First-principles data

1. aluminum monoxycarbide (Al<sub>2</sub>CO) (I-42d): GW (G0W0@HSE06) theoretical lowest direct band-gap energy E<sub>dir</sub> 3.832 eV
2. strontium thioaluminate (SrAl<sub>2</sub>S<sub>4</sub>) (I422), +1.6% biaxial strain in the (110) plane, other dimensions held: GW (G0W0@r2SCAN) theoretical lowest direct band-gap energy E<sub>dir</sub> 5.649 eV
3. silver selenide (Ag<sub>2</sub>Se) (Cmcm), on the lattice of Ag2S: GW (G0W0@r2SCAN) theoretical lowest direct band-gap energy E<sub>dir</sub> 1.448 eV; vs expt.: unstrained Ag2Se (P212121): band gap 0.2 eV (polycrystal)
4. Ca2 O3 Zn1 (Immm): DD-r2SCANH theoretical lowest direct band-gap energy E<sub>dir</sub> 5.560 eV